First-principles data

## Mg2AsI (R3m), (11-20) surface, 4.4 Å film
DFT-LDA results
IP: 5.4 eV

## wurtzite aluminium phosphide(11-20) surface (P63mc), t_film = 9.7 Å
r2SCAN meta-GGA results
IP: 6.0 eV

## monoclinic HfO2 (P21/c), (001) surface, 10.3 Å film
DFT (PBE) results
IP: 7.1 eV

## ordered Ga0.5Al0.5P(11-20) surface (P3m1), t_film = 7.7 Å
TPSS results
IP: 5.7 eV

## magnesium silicon nitride(11-20) surface (P3m1), t_film = 6.2 Å
DFT (PBE) results
IP: 5.1 eV

## SnSb2Se2Te2 (R3m), nanosheet, 1 monolayer
DFT-LDA results
remark: doubtful
IP: 4.9 eV

## ordered Ge0.25Si0.75(010) surface (P21/m), H-passivated thin film, t = 3.9 Å
DFT (PBE) results
IP: 5.6 eV

## ordered ZnS0.6Se0.2Te0.2(100) surface (Imm2), t_film = 8.0 Å
DFT (PBE) results
IP: 5.2 eV

## rock-salt KCl (Fm-3m), (110) surface, 6.8 Å film
PBE+D3(BJ)-ATM results
IP: 5.6 eV
expt.: KCl (Fm-3m): ionisation energy = 8.6 eV (slow-electron absorption)

## rock-salt NaF (Fm-3m), (001) surface, 9.0 Å film
r2SCAN+D3(BJ) results
IP: 7.2 eV

## Al2O3 (R-3), (11-20) surface, 9.7 Å film
DFT (PBE) results
IP: 7.3 eV

## SnGeSiN4(010) surface (P21/m), t_film = 7.8 Å
DFT (PBEsol) results
IP: 5.7 eV

## antimony sulfide, nanosheet
DFT (PBE) results
IP: 5.5 eV

## CsGeBr2Cl(010) surface (Cm), t_film = 12.0 Å
HSE06@PBE results
IP: 6.3 eV

## In2PSb (P3m1), (11-20) surface, 6.6 Å film
RPBE results
IP: 4.8 eV

## MnSb2F12, nanosheet
PBEsol+U results
IP: 9.4 eV